Simulation summary

At the OFR2 level, CrB-type YSi shows a volume of 21 Å³ per atom. According to GGA-PBEsol, Ni2Co3Pd in P-6m2 has a volume of 11 Å³ per atom. At the HSE level, trigonal SrRu2O6 in P-31m, trigonal shows a volume of 14 Å³ per atom. According to r²SCAN, tetragonal TaPd in P4/nmm, tetragonal has a volume of 16 Å³ per atom. According to r2SCAN+SOC, YPt3P in I4mm has a volume of 17 Å³ per atom. As measured, Ca4LaB3O10 (Cm) at ambient pressure has a volume of 13.01 Å³/atom (diffraction). According to GGA-PBEsol, Ca4LaB3O10 in Cm (at 7.5 GPa) has a volume of 12 Å³ per atom. At the LDA level, Sc4As3Te in Cmmm shows a volume of 20 Å³ per atom. According to r²SCAN, orthorhombic Y2AlSi3 in Imm2, orthorhombic has a volume of 20 Å³ per atom. At the GFN1-xTB (tight binding) level, tetragonal B7N4P3 in I-4m2, tetragonal (external pressure of 1.5 GPa) shows a volume of 8 Å³ per atom. According to mBEEF, orthorhombic ordered PbGe1.5Si1.5 in Amm2, orthorhombic has a volume of 26 Å³ per atom. According to SOGGA, hexagonal La2PtPdP2 in P-6m2, hexagonal ((0001) in-plane biaxial strain of -2%) has a volume of 20 Å³ per atom. According to PET-OMat-S (machine-learned potential), HfTiAuCu in P4mm has a volume of 17 Å³ per atom. According to PET-OMat-S (machine-learned potential), orthorhombic Cu2In4SbPS4 in C222, orthorhombic has a volume of 25 Å³ per atom. When unstrained C (Fd-3m) is measured, the volume is 5.67 Å³/atom (303 K, diffraction). At the LCBOP (force field) level, cubic diamond (C) ((110) in-plane biaxial strain of +1.5%) shows a volume of 6 Å³ per atom. According to LDA, Pd4GeSi in P4/mmm has a volume of 15 Å³ per atom. At the TM level, rhombohedral BaNi2Cd in R-3m, rhombohedral shows a volume of 22 Å³ per atom.